Simulation summary

With PBEsol, we obtain for BaAl2ZrO6 in P21/c, #14 (at 10 GPa) a volume of 12.6 Å³ per atom. When Hg7O3Cl2 (Pbcm) is measured, the volume is 22.02 Å³/atom (diffraction). With r2SCAN, we obtain for hanawaltite (Hg7O3Cl2) a volume of 22.7 Å³ per atom. Measurements on unstrained ZrTe (P-6m2) find a volume of 23.68 Å³/atom (diffraction). With LDA, we obtain for WC-type ZrTe (+2.4% uniaxial strain along [11-20]) a volume of 23.2 Å³ per atom. Calculations on MgSnF6 in P4/mmm, #123 (P4/mmm order with 67% unlike pairs) with PET-MAD-S 1.6 (machine-learned potential) yield a volume of 15.6 Å³ per atom. Calculations on Ba2AgSbO6 in I4/m, #87 with PBEsol yield a volume of 14.4 Å³ per atom. Calculations on Hf6RuTeSe in P-6, #174 with PET-OMat-S (machine-learned potential) yield a volume of 20.4 Å³ per atom. Calculations on Co4Pd3Ru in Immm, #71 with r2SCAN yield a volume of 13.0 Å³ per atom. Calculations on Nb3Co3Pt2 in Pmm2, #25 with r2SCAN (remark: doubtful) yield a volume of 14.9 Å³ per atom.